{"formula": "trigonal BeCdSSe", "sg": "No. 156", "xc": "PBEsol", "remark": "without LO-TO splitting", "top optical phonon [cm-1]": 514}
{"formula": "tetragonal Hf2Ir", "sg": "No. 123", "xc": "PBEsol", "remark": "without LO-TO splitting", "top optical phonon [cm-1]": 180}
{"formula": "rhombohedral In4Al3P4Sb3", "sg": "No. 160", "xc": "r2SCAN", "remark": "without LO-TO splitting", "top optical phonon [cm-1]": 437}
{"formula": "orthorhombic ordered Sn0.375Si0.125Ge0.5", "sg": "No. 25", "case": "1.5 GPa", "xc": "PBEsol", "remark": "without LO-TO splitting", "top optical phonon [cm-1]": 352}
{"formula": "BaLaNi2Bi2", "sg": "P-3m1", "xc": "r2SCAN", "remark": "without LO-TO splitting", "top optical phonon [cm-1]": 184}
{"formula": "PbMg3Se2Te2", "sg": "Amm2", "xc": "PET-MAD-S 1.6 (machine-learned potential)", "remark": "without LO-TO splitting", "top optical phonon [cm-1]": 288}
{"formula": "CuInTe2", "sg": "I-42d", "case": "-2% uniaxial strain along [100]", "xc": "PET-OMAD-S (machine-learned potential)", "remark": "without LO-TO splitting", "top optical phonon [cm-1]": 184}
{"formula": "Mn2InAl", "sg": "P4/mmm", "xc": "HSE06", "remark": "doubtful; without LO-TO splitting", "top optical phonon [cm-1]": 245}
{"formula": "WZ InP", "xc": "PBEsol", "remark": "without LO-TO splitting", "top optical phonon [cm-1]": 327, "measured": "InP (zinc blende, F-43m): highest zone-centre phonon = 302 cm⁻¹ (confocal micro-Raman)"}
{"formula": "tetragonal Sn5C3", "sg": "No. 121", "xc": "PBEsol", "remark": "without LO-TO splitting", "top optical phonon [cm-1]": 542}
{"formula": "tetragonal Ta5V", "sg": "No. 123", "case": "uniaxial [110] strain of +1.5%", "xc": "HSE06", "remark": "without LO-TO splitting", "top optical phonon [cm-1]": 215}
{"formula": "tetragonal FeIr2Cd3", "sg": "No. 123", "case": "same cell size and shape as FeIr2Al3", "xc": "r2SCAN", "remark": "without LO-TO splitting", "top optical phonon [cm-1]": 338}
{"formula": "LiTiPdAl", "sg": "F-43m", "xc": "vdW-DF-cx", "remark": "without LO-TO splitting", "top optical phonon [cm-1]": 454}
{"formula": "tetragonal Al2GeS", "sg": "No. 122", "xc": "LDA", "remark": "without LO-TO splitting", "top optical phonon [cm-1]": 396}
{"formula": "monoclinic N", "sg": "No. 15", "case": "8 GPa", "xc": "HSE06+D3(BJ)", "remark": "without LO-TO splitting", "top optical phonon [cm-1]": 2576, "measured": "N2 (Pa-3) at ambient pressure: highest zone-centre phonon = 2328 cm⁻¹ (Raman)"}
{"formula": "rhombohedral Ge6SiC", "sg": "No. 160", "case": "uniaxial [0001] strain of -1%", "xc": "PBEsol", "remark": "without LO-TO splitting", "top optical phonon [cm-1]": 738}
{"formula": "tetragonal Ti2Ni", "sg": "No. 139", "case": "(001)-plane biaxial strain: +2.4%", "xc": "LDA", "remark": "without LO-TO splitting", "top optical phonon [cm-1]": 328}
{"formula": "trigonal ordered ZrS0.5SeTe0.5", "sg": "No. 156", "case": "same cell size and shape as Ge2SSe2Te", "xc": "rVV10", "remark": "without LO-TO splitting", "top optical phonon [cm-1]": 333}
{"formula": "thortveitite-type Sc2Ge2O7", "xc": "HSE06", "remark": "without LO-TO splitting", "top optical phonon [cm-1]": 1040}
{"formula": "rhombohedral TaSe2", "sg": "No. 166", "case": "[1-100]–[11-20] shear strain: +2.25%", "xc": "rVV10", "remark": "without LO-TO splitting", "top optical phonon [cm-1]": 251}
{"formula": "orthorhombic Al3NPAs", "sg": "No. 44", "case": "uniaxial [010] strain of -1%", "xc": "r2SCAN", "remark": "without LO-TO splitting", "top optical phonon [cm-1]": 540}
{"formula": "rhombohedral SnSb2S2Te2", "sg": "No. 160", "xc": "r2SCAN+rVV10", "remark": "without LO-TO splitting", "top optical phonon [cm-1]": 234}
{"formula": "CV2", "sg": "P-3m1", "case": "-2.4% uniaxial strain along [11-20]", "xc": "HSE06", "remark": "without LO-TO splitting", "top optical phonon [cm-1]": 741}
{"formula": "trigonal BeZn3SSe3", "sg": "No. 156", "xc": "PET-MAD-S 1.6 (machine-learned potential)", "remark": "without LO-TO splitting", "top optical phonon [cm-1]": 525}